First-principles data

- YLa₂MgN [P4/mmm, #123], using the MgLa₂InN cell parameters: hybrid DFT (HSE06) mean density of states in a window of roughly ±0.2 eV centred on E_F 0.904 states/eV per atom
- stannite SnZnCu₂Se₄, -1% (110) biaxial strain: DFT (LDA) volume per atom 21.8 A^3/atom; vs expt.: unstrained SnZnCu2Se4 (I-42m): volume = 22.93 Å³/atom (diffraction)
- Ga₄SiO₄ [I4̄, #82]: SevenNet-l3i5 (machine-learned potential) formation energy from the elements -1.13 eV/atom
- SnPtS [Pca2₁, #29]: PET-MAD-S 1.6 (machine-learned potential) formation energy from the elements -0.67 eV/atom